Cu3Ta (I4/mmm, no. 139), at the lattice parameters of TaNi3
functional: DFT (PBEsol)
softest optical mode frequency at q = 0 (negative if unstable): 151.3 cm⁻¹

sphalerite zinc monoselenide, under biaxial strain of +2% in the (110) plane
functional: r2SCAN meta-GGA
average lattice thermal conductivity at 300 K: 16.72 W/m·K
orientation-averaged phonon thermal conductivity at 300 K for isotopically pure material: 17.82 W/m·K
measured: unstrained ZnSe (F-43m): thermal conductivity = 18 W/(m K) (300 K, CVD material)

Ti2ZrN3 (P-6m2, no. 187)
functional: HSE06 hybrid DFT
calculated electronic band gap: 0.00 eV

Li2Sc2Sr3O5Se2 (I4/mmm, no. 139)
functional: DFT-LDA
hole conductivity effective mass (directional harmonic mean): 0.780 m₀

PdTiZr (P4/mmm, no. 123)
functional: DFT (PBEsol)
softest optical mode frequency at q = 0 (negative if unstable): 87.77 cm⁻¹
ab-plane electron-phonon resistivity at 300 K: 29.90 μΩ-cm
phonon-limited electrical resistivity ρ_c at 300 K: 40.65 μΩ-cm
e-ph coupling constant: 0.492
mean free path of electrons at 300 K: 5.084 nm

Ba2SrO3 (Cmcm), at 6 GPa
functional: r2SCAN meta-GGA
maximum distance from O to its first-shell neighbors: 2.739 Å
ΔV/V: -6.476 %

BaSr3In4N4 (I4mm)
functional: PET-OMAD-S (machine-learned potential)
bulk modulus: 60 GPa

sulfurous anhydride (SO2) (P2_1, no. 4), external pressure of 1.5 GPa
functional: r2SCAN+D3(BJ)
remark: without LO-TO splitting
highest phonon wavenumber at q = 0 (without LO–TO splitting): 1314 cm⁻¹
measured: SO2 (Aea2) at ambient pressure: highest zone-centre phonon = 1322 cm⁻¹ (infrared absorption)

AlAg5 (P4/mmm, no. 123)
functional: HSE06 hybrid DFT
remark: without LO-TO splitting
highest phonon wavenumber at q = 0 (without LO–TO splitting): 230 cm⁻¹

GeSiC (Imm2, no. 44), +1.5% uniaxial deformation along [100]
functional: PET-OMAD-S (machine-learned potential)
softest optical mode frequency at q = 0 (negative if unstable): 126.9 cm⁻¹

SnCsFBr2 (P2_1/m, no. 11)
functional: DFT (PBEsol)
remark: doubtful
hole conductivity effective mass (directional harmonic mean): 0.957 m₀

carbon bisulfide (CS2) (C2/c, no. 15)
functional: rVV10
remark: without LO-TO splitting
highest phonon wavenumber at q = 0 (without LO–TO splitting): 1472 cm⁻¹
measured: CS2 (Cmce): highest zone-centre phonon = 1530 cm⁻¹ (ATR infrared)

RhLiNa2H6 (P-3m1, no. 164), under biaxial strain of +1.6% in the (0001) plane
functional: r2SCAN meta-GGA
softest optical mode frequency at q = 0 (negative if unstable): 90.84 cm⁻¹

Cu3Ag2Ni (P2/m, no. 10)
functional: SevenNet-l3i5 (machine-learned potential)
atomic volume: 13.8 Å³ per atom

ZrYSb2 (C2/m, no. 12)
functional: HSE06 hybrid DFT
calculated electronic band gap: 0.00 eV

Au4Ti (I4/m, no. 87), +0.75% uniaxial deformation along [100]
functional: HSE06 hybrid DFT
calculated electronic band gap: 0.00 eV